First-principles data

Formula & Space group & System & Method & Volume per atom [Å^3/atom] & experimental value \\
\hline
carbon (C) & R-3m & -3% biaxial strain parallel to (0001) & GFN1-xTB (tight binding) & 8.2 & unstrained C (Fd-3m): volume 5.67 Å³/atom (283 K, diffraction) \\
CaCdAsI & Pmm2 & - & WC & 36.3 & - \\
TaNbSe5 & I4mm & - & MACE-MPA-0 (machine-learned potential) & 40.5 & - \\
Pt4GeSi3 & R3m & - & PBE & 15.5 & - \\
NiCuIn & P3m1 & - & PBE & 14.7 & - \\
FeS & R-3m & - & PBEsol & 13.1 & FeS (P-62c): volume 15.09 Å³/atom (diffraction) \\
Na3AgS2 & Ibam & -0.5% biaxial strain in the (001) plane & RPBE & 25.0 & unstrained Na3AgS2 (Ibam): volume 23.06 Å³/atom (diffraction) \\
ordered Mo$_{0.75}$W$_{0.25}$S$_2$ & Imm2 & -1% biaxial strain parallel to (010) & PET-OMat-S+D3(BJ) (machine-learned potential) & 17.2 & - \\
manganese bismuthide (MnBi) & P6$_3$/mmc & external pressure of 1.5 GPa & revTPSS & 21.7 & MnBi (P63/mmc) at ambient pressure: volume 24.50 Å³/atom (diffraction) \\
hafnium(IV) oxide (HfO$_2$) & P4$_2$/nmc & external pressure of 3 GPa & LDA & 10.4 & HfO2 (P21/c) at ambient pressure: volume 11.53 Å³/atom (diffraction) \\
willemite-II trisilicon tetranitride & - & uniaxially strained by -1% along [001] & SevenNet-0 (machine-learned potential) & 9.7 & unstrained Si3N4 (P63/m): volume 10.40 Å³/atom (295 K, diffraction) \\
Sn$_3$SeTe$_2$ & C2/m & - & PBEsol & 29.5 & - \\